Simulation summary

Calculations on ScMgZrNb$_{2}$Al$_{5}$ (R-3m, No. 166) with r²SCAN yield a G-modulus of 82 GPa and a tensile modulus of 197 GPa.
Calculations on RbScW2O8 (P2/c) with r2SCAN+rVV10 yield a G-modulus of 36 GPa and a tensile modulus of 96 GPa.
Calculations on CaGaSiN$_{3}$ (Cc, No. 9) with r²SCAN yield a G-modulus of 91 GPa and a tensile modulus of 232 GPa.
With r²SCAN, we obtain for La$_{2}$HfN$_{2}$S$_{2}$ (I4$_{1}$/acd, No. 142) a G-modulus of 63 GPa and a tensile modulus of 158 GPa.
Calculations on Co$_{3}$GeSi$_{2}$ (P2$_{1}$, No. 4) with r²SCAN yield a G-modulus of 113 GPa and a tensile modulus of 289 GPa.
Calculations on HoInS2 (R-3m) with r2SCAN+rVV10 yield a G-modulus of 28 GPa and a tensile modulus of 71 GPa.
With r²SCAN, we obtain for K3W3O10 (Cmcm) a G-modulus of 64 GPa and a tensile modulus of 161 GPa.
Calculations on double perovskite BYNO with GGA-PBEsol yield a G-modulus of 82 GPa and a tensile modulus of 207 GPa. Measurements on Ba2YNbO6 (Fm-3m) find a Young's modulus of 217 GPa (nanoindentation).
Calculations on PtZr2N2 (P-3m1) with r²SCAN yield a G-modulus of 57 GPa and a tensile modulus of 154 GPa.
Calculations on Ca$_{3}$LaAs$_{3}$ (R3c, No. 161) with r2SCAN+rVV10 yield a G-modulus of 32 GPa and a tensile modulus of 80 GPa.
With r²SCAN, we obtain for titanium dioxide (Cmce, No. 64) a G-modulus of 66 GPa and a tensile modulus of 178 GPa. As measured, TiO2 (phase not stated) has a shear modulus of 111 GPa. As measured, TiO2 (rutile, P42/mnm) has a Young's modulus of 293 GPa.
Calculations on Mg$_{12}$As$_{3}$N$_{5}$ (Ia-3d, No. 230) with r2SCAN+rVV10 yield a G-modulus of 53 GPa and a tensile modulus of 130 GPa.
With r²SCAN, we obtain for TlBaF$_{5}$ (R-3, No. 148) a G-modulus of 27 GPa and a tensile modulus of 71 GPa.
Calculations on SrSc$_{2}$W$_{4}$Sb (Cmcm, No. 63) with r²SCAN yield a G-modulus of 54 GPa and a tensile modulus of 136 GPa.
With r²SCAN, we obtain for Fe$_{2}$Pt$_{3}$Al (Pmmm, No. 47) a G-modulus of 92 GPa and a tensile modulus of 240 GPa.
Calculations on Ca3CoAs4O14 (C2) with r2SCAN+U yield a G-modulus of 37 GPa and a tensile modulus of 98 GPa.
Calculations on RaHfN$_{2}$ (Pna2$_{1}$, No. 33) with r²SCAN yield a G-modulus of 31 GPa and a tensile modulus of 82 GPa.
With r2SCAN+rVV10, we obtain for Nb2SiS6 (P-3m1) a G-modulus of 32 GPa and a tensile modulus of 79 GPa.
Calculations on HfNTe (C2/m, No. 12) with r²SCAN yield a G-modulus of 12 GPa and a tensile modulus of 32 GPa.
With r²SCAN, we obtain for B$_{7}$AsO$_{12}$ (P2$_{1}$/c, No. 14) a G-modulus of 14 GPa and a tensile modulus of 33 GPa.
With r²SCAN, we obtain for MoO3 (Pmc21) a G-modulus of 40 GPa and a tensile modulus of 84 GPa.
With r²SCAN, we obtain for Zr$_{3}$TaN$_{4}$ (Pm-3m, No. 221) a G-modulus of 155 GPa and a tensile modulus of 394 GPa.
With r²SCAN, we obtain for Bi$_{3}$NiGe$_{2}$Sb$_{3}$O$_{18}$ (P321, No. 150) a G-modulus of 74 GPa and a tensile modulus of 192 GPa.
Calculations on Sm$_{3}$Sc(HO$_{2}$)(SeO$_{4}$)$_{4}$(OH)$_{3}$·4H$_{2}$O (P1, No. 1) with r2SCAN+rVV10 yield a G-modulus of 25 GPa and a tensile modulus of 65 GPa.
Calculations on CsHf$_{12}$N$_{15}$ (P-62m, No. 189) with r²SCAN yield a G-modulus of 43 GPa and a tensile modulus of 112 GPa.
Calculations on LuMn$_{26}$Co$_{27}$ (Pm-3m, No. 221) with GGA-PBEsol yield a G-modulus of 110 GPa and a tensile modulus of 282 GPa.
With r²SCAN, we obtain for Cu$_{2}$Th$_{3}$S$_{7}$ (P6$_{3}$, No. 173) a G-modulus of 45 GPa and a tensile modulus of 115 GPa.
With r²SCAN, we obtain for magnesium hydroxide (Fd-3m, No. 227) a G-modulus of 25 GPa and a tensile modulus of 66 GPa. In the lab, Mg(OH)2 (P-3m1) shows a shear modulus of 33.4 GPa (Brillouin elastic constants).
Calculations on Cd$_{2}$Sb$_{3}$I (C2/c, No. 15) with r2SCAN+rVV10 yield a G-modulus of 16 GPa and a tensile modulus of 41 GPa.
With r²SCAN, we obtain for Si$_{29}$Te (I-4, No. 82) a G-modulus of 44 GPa and a tensile modulus of 113 GPa.
With r²SCAN, we obtain for Cs4KSnWO3F9 (Pm) a G-modulus of 13 GPa and a tensile modulus of 32 GPa.
With r²SCAN, we obtain for thulium oxyselenide (P-3m1, No. 164) a G-modulus of 75 GPa and a tensile modulus of 188 GPa.